Calculated properties

Li3Sb (Fm-3m)
functional: MS2
volume per atom: 17.2 Å3/atom
expt.: volume = 17.64 Å³/atom (diffraction)

B2 YIr
functional: PET-OMAD-S (machine-learned potential)
heat of formation: -0.76 eV per atom
expt.: formation enthalpy = -132 kJ/mol (powder, direct synthesis calorimetry at 1473 K)

TiTaW2 (P4mm)
functional: r2SCAN meta-GGA
resistivity ρ at 300 K: 21.4 micro-ohm cm

PdCdF6 (R-3)
functional: HSE06@PBE
calculated E_g: 4.00 eV

ZnTe (F-43m)
functional: rSCAN
remark: doubtful: it includes the strain energy of another functional's geometry
heat of formation: -0.56 eV per atom
expt.: formation enthalpy = -119.3 kJ/mol (298 K)

rock-salt BaTe (Fm-3m), +1% biaxial strain in the (110) plane
functional: HSE06@PBE
calculated lowest direct bandgap: 2.556 eV

Hf2TiC3 (P-3m1)
functional: r2SCAN meta-GGA
density of electronic states g(E) within roughly 0.2 eV on either side of the Fermi level: 0.126 states/eV per atom

Ge2STe (R-3m)
functional: DFT (PBEsol)
volume per atom: 22.2 Å3/atom

villiaumite (NaF), pressurized to 3 GPa
functional: revPBE
conduction-band effective mass: 0.58 m_0

RuMg (P-6m2)
functional: r2SCAN meta-GGA
remark: without LO-TO splitting
highest Γ-point phonon frequency: 326 cm-1

Sc3Rh2Au (P-3m1)
functional: LDA (VWN)
density of electronic states g(E) within roughly 0.4 eV on either side of the Fermi level: 0.641 states/eV per atom

CuAu-ordered Ga2PAs (P-4m2), +2.25% biaxial strain in the (001) plane
functional: DFT (PBEsol)
bulk elastic modulus: 69 GPa

TiNbGe (P3m1)
functional: vdW-DF-cx
density of electronic states g(E) within roughly 0.2 eV on either side of the Fermi level: 0.764 states/eV per atom
average band velocity magnitude at E_F: 2.917 10⁵ m/s

ScGaN2 (P3m1), -1.5% biaxial strain in the (0001) plane
functional: HSE06 hybrid DFT
calculated lowest direct bandgap: 3.694 eV

delafossite CuAlO2 (R-3m), pressurized to 12 GPa
functional: vdW-DF
volume per atom: 9.9 Å3/atom
expt.: CuAlO2 (R-3m) at ambient pressure: volume = 10.04 Å³/atom (diffraction)

YBi2O4F (P4/mmm)
functional: DFT (PBEsol)
remark: doubtful: the cell is unstable against strain in DFT
C11: 186.1 GPa
C12: 96.17 GPa
C13: 39.31 GPa
C33: 154.0 GPa
C44: -52.06 GPa

MoAg (Pmma)
functional: r2SCAN meta-GGA
density of electronic states g(E) within roughly 0.2 eV on either side of the Fermi level: 0.790 states/eV per atom
average band velocity magnitude at E_F: 4.002 10⁵ m/s
direction-averaged Drude plasma frequency: 5.423 eV
orientation-averaged ρλ product: 8.293 10⁻¹⁶ Ω m²

α-CaF2, (001) in-plane biaxial strain of -1%
functional: DFT (PBE)
harmonic average of the effective mass of holes over crystal directions: 1.957 m_0
energy difference ΔE with respect to the unstrained lattice: 1.455 meV per atom
mean in-plane stress (negative in compression): -1.712 GPa

AlB2-type TaB2 (P6/mmm), shear strain of +5.4% between the [1-100] and [0001] directions
functional: DFT (PBEsol)
calculated E_g: 0.00 eV
expt.: unstrained TaB2 (P6/mmm): band gap = 0 eV (metallic, no gap)

Sc2GaC2 (I4/mmm)
functional: AM05
heat of formation: -0.38 eV per atom

MoTiN2 (P-6m2)
functional: r2SCAN meta-GGA
basal-plane ρλ: 10.43 10⁻¹⁶ Ω m²
ρλ figure of merit for c-axis transport: 14.93 10⁻¹⁶ Ω m²

GeSiC2 (P-4m2), uniaxially strained by -0.5% along [001]
functional: revPBE+D3(BJ)
conduction-band effective mass: 0.29 m_0

3C-SiC (F-43m), +1% biaxial strain in the (001) plane
functional: DFT (PBE)
remark: doubtful: the result may have an error that comes from the set-up or the analysis
conduction-band effective mass: 0.30 m_0
expt.: unstrained SiC (zincblende, F-43m): electron mass = 0.31 m_e

rhombohedral KNbO3, (0001) in-plane biaxial strain of -2.25%
functional: RPBE
volume per atom: 13.5 Å3/atom
expt.: unstrained KNbO3 (P4mm): volume = 12.98 Å³/atom (diffraction)

Li3As (P63/mmc), uniaxially strained by +2% along [0001]
functional: B3LYP
calculated E_g: 1.86 eV

Ta2Si (P-3m1)
functional: r2SCAN meta-GGA
heat of formation: 0.00 eV per atom
expt.: Ta2Si (I4/mcm): formation enthalpy = -30 kcal/mol, or -0.434 eV/atom (298 K)

B3 AlAs
functional: DFT-LDA
volume per atom: 22.4 Å3/atom
expt.: volume = 22.67 Å³/atom (diffraction)

c-BN
functional: DFT (PBEsol)
a: 3.604 Å
theoretical density: 3.520 g/cc
mean nearest-neighbour distance: 1.561 Å
shortest bond length from B to its first coordination sphere: 1.561 Å
maximum first-shell B–neighbour separation r_max: 1.561 Å
expt.: a = 3.615 Å (zinc blende, high-pressure form), density = 3.45 g/cm³ (cubic (borazon), single crystal)

NbW3 (Pm-3m)
functional: r2SCAN meta-GGA
remark: without LO-TO splitting
highest Γ-point phonon frequency: 229 cm-1

L12 TiPd3 (Pm-3m), -0.8% uniaxial strain along [001]
functional: r2SCAN meta-GGA
remark: doubtful
density of electronic states g(E) within roughly 0.2 eV on either side of the Fermi level: 0.324 states/eV per atom

zinc blende BeS (F-43m), uniaxially strained by -0.5% along [110]
functional: PBEsol on HSE06 bands with spin–orbit coupling
isotropic average of the electron mobility at T = 300 K: 582.1 cm2/V·s
electron mobility μ_e in the loading direction at T = 300 K: 525.6 cm2/V·s
average electron mobility perpendicular to the stress at 300 K: 610.4 cm2/V·s
hole mobility at 300 K averaged over x, y and z: 172.2 cm2/V·s
μ_h along the stress axis at 300 K: 255.3 cm2/V·s
average hole mobility perpendicular to the stress at 300 K: 130.7 cm2/V·s

TiH2 (P42/mnm)
functional: r2SCAN meta-GGA
theoretical density: 3.384 g/cc
mean nearest-neighbour distance: 1.816 Å
a: 4.023 Å
c-axis lattice parameter: 3.025 Å
shortest Ti nearest-neighbor distance: 1.816 Å
expt.: TiH2 (fcc, Fm-3m): density = 3.752 g/cm³